We ran PBEsol on monoclinic KO3Cl in P2_1/m (under +0.75% shear between [100] and [010]) and found that its calculated bandgap energy is 5.43 eV. Experimentally, unstrained KO3Cl (P21/m) has a band gap of 8.0 eV (reflection and photoemission yield spectra). When ordered In0.5Ga0.25Al0.25P0.5As0.5 in Cm is calculated with PET-OMat-S (machine-learned potential), the relative energy vs. the Pm ordering with 62% heteroatomic pairs is 6.095 meV/atom. When TiSiC2 in P3m1 (at 6 GPa) is calculated with PBE (remark: without LO-TO splitting), the maximum zone-center phonon frequency (no LO-TO splitting) is 820 cm⁻¹. We ran SevenNet-0 (machine-learned potential) on TaVO4 in Pmn2_1 and found that its V/N is 11.7 Å³/atom. When In2CTe in R3m ((0001)-plane biaxial strain: +2%, cell clamped out of plane) is calculated with MACE-MPA-0 (machine-learned potential), the strain energy is 6.247 meV/atom and the avg. in-plane stress (+ = tension) is 1.911 GPa. We ran PBE+D3(BJ) on InSb3S6 in R3m (+4.5% shear strain between [11-20] and [1-100]) and found that its average nearest-neighbor distance is 2.635 Å, its minimum distance from Sb to its nearest neighbors is 2.598 Å and its maximum distance from Sb to its first-shell neighbors is 2.892 Å. We ran PBEsol on Mg3SeTe2 in P-3m1 (remark: without LO-TO splitting) and found that its maximum zone-center phonon frequency (no LO-TO splitting) is 290 cm⁻¹. When TiTaNb5N7 in I4mm is calculated with r2SCAN, the N(E) within ~0.4 eV of EF is 0.429 states/eV per atom. We ran PBE on Ti2W3Cu in C2 (remark: doubtful: it includes the strain energy of another functional's geometry) and found that its enthalpy of formation is 0.23 eV/atom. We ran PBEsol on LuIn3O6 in Cm and found that its effective mass of electrons is 0.20 m_e. When ordered Hf0.5Zr0.5Se2 in P-3m1 ((0001) biaxial strain, ε = -1%) is calculated with PBE+D3(BJ), the V/N is 23.9 Å³/atom. We ran PBEsol on Al3P2As in Pmm2 and found that its effective mass of electrons is 0.30 m_e. When ZrWO5 in Pm is calculated with rSCAN, the calculated bandgap energy is 1.05 eV. When Pd3Fe in Pm-3m (in the Ni3Fe lattice) is calculated with EAM (force field), the Hill shear modulus is 97.71 GPa, the Young's modulus (Voigt–Reuss–Hill average) is 275.2 GPa, the C11 is 548.0 GPa, the C12 is 477.2 GPa, the C44 is 187.1 GPa and the Poisson's ratio (Hill) is 0.408. When SiGe in Pm is calculated with Tersoff (force field), the V/N is 21.3 Å³/atom. We ran LDA on B2 CoAl and found that its N(E) within ~0.2 eV of EF is 0.389 states/eV per atom and its average band velocity magnitude at EF is 3.068 10⁵ m/s. We ran PBEsol on La4HfZr2O12 in R-3 (uniaxially strained by +1% along [11-20]) and found that its V/N is 13.5 Å³/atom. When NiHgSn4 in P4/mmm (pressurized to 6 GPa) is calculated with PBE, the N(E) within ~0.2 eV of EF is 0.532 states/eV per atom. We ran PET-MAD-S 1.6 (machine-learned potential) on cubic perovskite CaTiO3 and found that its polycrystalline P-wave velocity is 9.277 km s⁻¹, its isotropic aggregate VS is 5.365 km s⁻¹ and its Debye temperature derived from elastic moduli is 787.4 K. Experimentally, CaTiO3 (Pnma) has a Debye temperature of 750 K (calorimetric, from low-temperature heat capacity). Experimentally, CaTiO3 (orthorhombic, Pnma) has a transverse speed of sound of 5.07 km/s (polycrystal). Experimentally, CaTiO3 (perovskite, Pnma) has a longitudinal speed of sound of 8.84 km/s (isotropic aggregate). We ran PET-OMat-S (machine-learned potential) on Sr2InSbN4 in C2/m ((001) biaxial strain, ε = +1.5%) and found that its V/N is 15.1 Å³/atom. When MgLaScO4 in I4mm (pressurized to 2 GPa) is calculated with GW (G0W0@PBE), the calculated lowest direct band-gap energy E_dir is 4.574 eV. When Ag2HgGe in F-43m is calculated with PBEsol, the ρ is 10.97 g/cm3, the average nearest-neighbor distance is 2.886 Å, the cell parameter a is 6.666 Å and the mean Ge-site bond distance (CN = 8) is 2.886 Å. We ran PBE on PbCdSe2 in R3m and found that its V/N is 34.9 Å³/atom. When ordered Sn0.25Ge0.75O2 in Immm (uniaxially strained by +1.6% along [010]) is calculated with PBEsol, the maximum distance from O to its first-shell neighbors is 2.036 Å and the ⟨ε⊥⟩ is -0.197 %.